| Crystal | Space group | Case | experiment | Functional | Remark | Result |
|---|---|---|---|---|---|---|
| Ga4S3Se | Cm, no. 8 | sheet, 3 monolayers | - | r2SCAN+D3(BJ) | - | electron effective mass 0.24 m₀ |
| Nb2Se6Ta | C2/m, no. 12 | - | - | PET-OMAD-S (machine-learned potential) | doubtful: it includes the strain energy of another functional's geometry | enthalpy of formation -0.85 eV per atom |
| Ga3InS2Se2 | P3m1, no. 156 | lead dopant on an indium site, 1 in every 4 substituted | - | PBE+D3(BJ) | - | ΔE_sub 1.59 eV |
| F2HNa3(100) slab | C2/m, no. 12 | 15.1 Å thick film | - | GGA-PBE | - | surface energy 0.52 J/m^2 |
| Ga2InN6Sc3 | Cm, no. 8 | neutral indium on the scandium site (site 2 of 3), 24-atom supercell | - | PBEsol0 | - | theoretical max. energy gap near EF 3.696 eV; theoretical energy gap between occupied and unoccupied states 3.696 eV |
| IrRh2 | P-3m1 | (11-20) surface, 4.1 Å film | - | GGA-PBE | - | surface energy 2.51 J/m^2 |
| AuIn5Ni2Pd2 | Pm, no. 6 | - | - | GGA-PBE | - | near-Fermi-level density of states (DOS, window half-width ≈ 0.4 eV) 0.419 states/eV per atom |
| CaSe4Zn3 | Amm2, no. 38 | - | - | PET-OMAD-S (machine-learned potential) | - | volume per atom 26.3 A^3/atom |
| NbP2Ta(100) slab | Imm2, no. 44 | 10.0 Å thick film | - | GGA-PBE | - | electron work function 4.62 eV |
| ThTe3 | P21/m | sheet, 2 layers | - | rVV10 | - | VBM depth below vacuum 5.62 eV |
| InN | - | - | band gap 0.7 eV (photoluminescence) | HSE | - | theoretical Eg (direct) 0.605 eV |
| S2Sb2SnTe2 | R3m, no. 160 | sheet, 1-layer | - | rev-vdW-DF2 | - | theoretical Eg (direct) 0.498 eV |